First-principles data

1. Ba2LaNbO6 (C2/m), (010) surface, 9.2 Å film: DFT-PBEsol calculated smallest direct gap 2.279 eV
2. lead oxide PbO, neutral vacancy on the O sublattice in a sheet, cell size N$_{atoms}$ = 36: DFT-PBE height between the outermost atoms 2.581 Å, mean outward shift of the defect site's first shell of neighbours -0.098 Å, largest shift of a host atom 0.108 Å
3. Cu3Au-type ScPt$_3$, Y-for-Sc substitution, on 1 of 8 sublattice sites: DFT-PBE (remark: doubtful) density of states within about 0.4 eV of the Fermi level 0.631 states/eV per atom
4. 2H-VS$_2$, nanosheet, 2L: rev-vdW-DF2 net magnetic moment 0.28 μB/atom
5. GeC7 (P-43m): DFT-PBEsol (remark: doubtful: it includes the strain energy of another functional's geometry) energy of mixing from C and Ge in the Fd-3m structure 717.7 meV/atom
6. cubic BAs: PW91 calculated band gap 1.26 eV; vs experimental value: band gap 1.82 eV (cubic (zinc blende), single crystal, 300 K, UV-visible absorption)
7. (010)-oriented orthorhombic hafnium titanium oxide Hf$_3$TiO$_8$ surface (Immm), 10.0 Å thick film: DFT-PBEsol surface energy 1.21 J/m2
8. Zn2SnSiO6 (R3), Cu substituting for Zn (6-fold site), 1 in 8: DFT-PBE calculated widest gap near the Fermi level 1.015 eV, calculated gap between filled and empty levels 0.000 eV
9. MoO$_3$-II, nanosheet, 3L: r2SCAN+rVV10 ionization energy 8.86 eV; vs experimental value: MoO3 (Pnma): ionisation energy 9.5 eV
10. theta-TaN: revPBE (remark: doubtful: it includes the strain energy of another functional's geometry) formation energy -0.98 eV/atom; vs experimental value: TaN (hexagonal): formation enthalpy -251 kJ/mol, or -1.3 eV/atom (298 K)
11. rhombohedral Al$_2$CTe (R3m), neutral vacancy on the Al sublattice (4-fold site), cell size N$_{atoms}$ = 28: DFT (LDA) (remark: doubtful: the moment doesn't fit the electron count, so bands are partly filled on this k-mesh) net spin moment of the cell 1.204 μB, largest spin moment on one atom 0.726 μB
12. tetragonal FeCo$_2$Ni intermetallic (P4/mmm): MACE-MPA-0 (machine-learned potential) elastic constant C44 118.2 GPa, Poisson's ratio (Hill average) 0.303
13. cubic Cs$_4$Br$_3$Cl (Im$\bar{3}$m): DFT-PBEsol volume 37.1 Å³/atom
14. pyrite-type PtSb$_2$ (Pa$\bar{3}$), neutral vacancy on the Pt sublattice, 24-atom simulation cell, Pt-rich chemical potentials: MACE-MPA-0 (machine-learned potential) formation energy 2.71 eV
15. cubic FeGa intermetallic (Pm$\bar{3}$m), (110) slab, 10.2 Å thick film: DFT-r2SCAN mean distance to the nearest neighbour 2.540 Å, distance between the film's outermost nuclei 9.259 Å, shortest distance between two atoms 2.471 Å
16. Li2NbBiO6 (R3), neutral Li vacancy (site 2 of 2), 40-atom cell, from the pure elements: vdW-DF (remark: doubtful: it includes the strain energy of another functional's geometry) formation energy 5.71 eV
17. monoclinic RbGeBrI$_2$ (Cm): DFT-PBEsol hole mass (harmonic mean over directions) 0.044 m_e
18. rhombohedral AgCu intermetallic (R$\bar{3}$m), (11$\bar{2}$0) slab, 9.6 Å thick film: DFT-r2SCAN work function 4.12 eV
19. tetragonal NiZnAl$_4$ intermetallic (I422), Ga-for-Zn substitution, on 1 of 4 sublattice sites: r2SCAN+SOC (remark: doubtful: it includes the strain energy of another functional's geometry) substitution energy 0.17 eV
20. trigonal Si$_{12}$CN$_{15}$ (P3): DFT-r2SCAN largest spin moment on one atom 0.390 μB
21. monoclinic Cd$_6$Hg$_2$MgZnTe$_{10}$ (Pm): DFT-PBE mean distance from Zn to its 4 nearest neighbours 2.734 Å, mean distance from Mg to its 4 nearest neighbours 2.843 Å
22. (110)-oriented tetragonal LaC$_2$ surface (I4/mmm), 11.2 Å thick film: DFT (LDA) surface energy 0.77 J/m2
23. monoclinic ZrO2 (P21/c), (001) surface, 10.3 Å film: DFT-r2SCAN mean distance to the nearest neighbour 2.023 Å, distance between the film's outermost nuclei 10.00 Å, shortest distance between two atoms 1.975 Å
24. GaSb (I-4m2), (100) surface, 13.6 Å film: DFT-PBEsol work function 4.35 eV; vs experimental value: GaSb (F-43m): work function 4 eV (single crystal, (100) face, p-type)
25. (100)-oriented gamma-CuTi-type TiAg surface, 8.7 Å thick film: SevenNet-0 (machine-learned potential) surface energy 1.42 J/m2
26. triclinic Ga$_4$Al$_2$AsP$_5$ (P1): DFT-r2SCAN volume 20.7 Å³/atom
27. β1-NiZn (P4/mmm): DFT-PBEsol volume 11.4 Å³/atom; vs experimental value: volume 12.19 Å³/atom (diffraction)
28. orthorhombic vanadium tungsten nitride VWN$_2$ (Imm2), neutral vacancy on the W sublattice, 32-atom simulation cell, with respect to the elemental phases: DFT-r2SCAN formation energy -0.15 eV
29. rutile TiO2 (P42/mnm), (001) surface, 7.4 Å film: DFT-HSE06 calculated band gap 3.06 eV; vs experimental value: bulk TiO2 (rutile, P42/mnm): band gap 3.0 eV (direct)
30. trigonal indium aluminum gallium nitride In$_3$AlGa$_2$N$_6$ (P31m): DFT-PBE (remark: doubtful: it includes the strain energy of another functional's geometry) energy of mixing from InGaN2 and InAlN2 in the P3m1 structure -1.020 meV/atom
31. trigonal SiGe$_{11}$ (P3m1), In-for-Si substitution, on 1 of 4 sublattice sites: r2SCAN+rVV10 (remark: doubtful) net spin moment of the cell 0.353 μB, largest spin moment on one atom 0.022 μB
32. tetragonal Ni$_3$Fe intermetallic (I4/mmm): EAM (force field) volume 11.1 Å³/atom; vs experimental value: Ni3Fe (Pm-3m): volume 11.14 Å³/atom (diffraction)